Simulation summary

According to GGA-PBE, the hexagonal close-packed K (0001) surface (3.9 Å slab) has a theoretical energy band gap of 0.00 eV. As measured, bulk K (Im-3m) has a band gap of 0 eV (a metal, no gap).

At the HSE06@PBE level, SnSiO4 (space group I-4) shows a theoretical largest gap near EF of 5.081 eV and a theoretical E_gap (HOMO-LUMO) of 5.081 eV.

According to PBE+D3(BJ), the (11-20) surface of ZnSiCS (space group R3m) (8.2 Å film) has an electron affinity (EA) of 3.95 eV.

At the DFT-LDA level, the LiAuSn2 (10-10) surface (space group P-3m1) (15.0 Å slab) (remark: doubtful) shows a work function φ of 4.10 eV.

At the vdW-DF-cx level, the (111) surface of CuRu3 (space group Pm-3m) (6.5 Å film) shows a magnetic moment per atom of 0.17 μB/atom.

According to HSE, InSe (space group P-1) has a theoretical energy band gap of 1.21 eV. In experiments on InSe (rhombohedral, R3m), the band gap is 1.32 eV (indirect).

At the DFT-LDA level, Na2BiSbO4 (space group C2) shows a theoretical energy band gap of 1.14 eV.

At the r2SCAN+D3(BJ) level, a 2D sheet of 4H-GaSe (1 layer thick) (remark: doubtful: it includes the strain energy of another functional's geometry) shows a ΔHf of -0.63 eV per atom.

At the PBE+rVV10L level, the alpha-SnS (010) surface (6.0 Å slab) shows an electron affinity (EA) of 4.32 eV. As measured, SnS (Pnma) has an electron affinity of 3.65 eV (single crystal, 300 K, XPS and IPES).

According to GGA-PBE, RbNiCl3 (space group P63/mmc) has a Hill-averaged shear modulus GH of 4.43 GPa, a Hill Young's modulus EH of 12.17 GPa, an elastic stiffness coefficient c11 of 27.13 GPa, an elastic stiffness coefficient c12 of 9.61 GPa, an elastic stiffness coefficient c13 of 6.54 GPa and an elastic stiffness coefficient c33 of 49.76 GPa. In the lab, RbNiCl3 (P63/mmc) shows a C11 of 37.1 GPa (295 K, Brillouin scattering) and a C33 of 54.2 GPa (at room temperature, by Brillouin scattering).

At the MACE-MPA-0 (machine-learned potential) level, InGaAl6B4As12 (space group P1) shows a Hill-averaged shear modulus GH of 32.04 GPa, a Hill Young's modulus EH of 83.78 GPa, a Γ-point frequency of the computational cell's topmost phonon branch of 430.7 cm⁻¹ and a mixing energy relative to GaAl3B2As6 and InAl3B2As6 in the Cm structure of 0.874 meV/atom.

According to GGA-PBE, B1 InN (remark: doubtful: it includes the strain energy of another functional's geometry) has a ΔHf of 0.31 eV per atom. In the lab, InN (P63mc) shows a formation enthalpy of -4.8 kcal/mol, or -0.104 eV/atom (298 K).

According to r²SCAN, MgPbS2 (space group Pmmn) has an atomic volume of 22.3 Å3/atom.

At the r²SCAN level, the ordered HgS0.5Te0.5 (11-20) surface (space group R3m) (6.6 Å slab) shows a specific surface energy of 0.16 J/m^2.

At the GGA-PBE level, FeCoNi (space group P3m1) shows a near-Fermi-level density of states (DOS, window half-width ≈ 0.4 eV) of 1.209 states/eV per atom, a spin polarization around the Fermi energy of -50.54 % and a largest atomic spin magnetic moment of 2.406 μB.

According to PET-OMat-S (machine-learned potential), ordered GaSb0.75As0.25 (space group P-43m) has a Hill-averaged shear modulus GH of 30.01 GPa, a Hill Young's modulus EH of 74.23 GPa, a mixing energy relative to GaSb and GaAs in the F-43m structure of 17.49 meV/atom, a Poisson's ratio (Hill) of 0.237, an empirically predicted hardness HV of 4.531 GPa and a polycrystalline longitudinal sound velocity of 4.070 km s⁻¹.

According to GGA-PBE, a (110)-cut slab of BN (thickness ≈ 9 Å, Al substituted for the outermost B) has an electron affinity (EA) of 2.62 eV.

According to WC, Fe3Pt4Ni5 (space group Pmmm) has a near-Fermi-level density of states (DOS, window half-width ≈ 0.4 eV) of 0.960 states/eV per atom, a spin polarization around the Fermi energy of -54.01 % and a largest atomic spin magnetic moment of 2.989 μB.

At the GGA-PBEsol level, K incorporated on the Cs sublattice (K_Cs) (12-fold site) in CsSi (space group I41/acd) (substituted fraction x = 1/16) shows a cell length a of 11.16 Å, a unit-cell parameter c of 18.18 Å, a ⟨d⟩ from the doped site to its 12 NNs of 3.755 Å and a per-atom volume change ΔV/V0 of -0.964 %.

According to MACE-MPA-0 (machine-learned potential), a 2D sheet of PdBr2 (space group R-3m) (1 layer thick) (remark: doubtful: it includes the strain energy of another functional's geometry) has a ΔHf of -0.36 eV per atom.

At the r2SCAN+D4 level, the neutral N vacancy (V_N) in Al3NO3 (space group R-3m) (calculated in a cell of 56 atoms) shows a cell spin magnetic moment of 1 μB and a largest atomic spin magnetic moment of 0.183 μB.

According to PET-OMat-S (machine-learned potential), the α-ZnP2 (001) surface (13.8 Å slab) has a specific surface energy of 0.47 J/m^2.

At the GGA-PBEsol level, CsRbAg4I6 (space group Amm2) shows a cell length a of 5.799 Å, a lattice constant b of 11.20 Å and a unit-cell parameter c of 13.99 Å.

At the PBE+D3(BJ) level, a 2D sheet of ordered MoS1.5Se0.5 (space group Pmn21) (1 layer thick) shows an average nearest-neighbour interatomic distance of 2.421 Å, a height difference Δz between the highest and lowest atoms of 3.294 Å, a cell length a of 3.184 Å and a lattice constant b of 5.510 Å.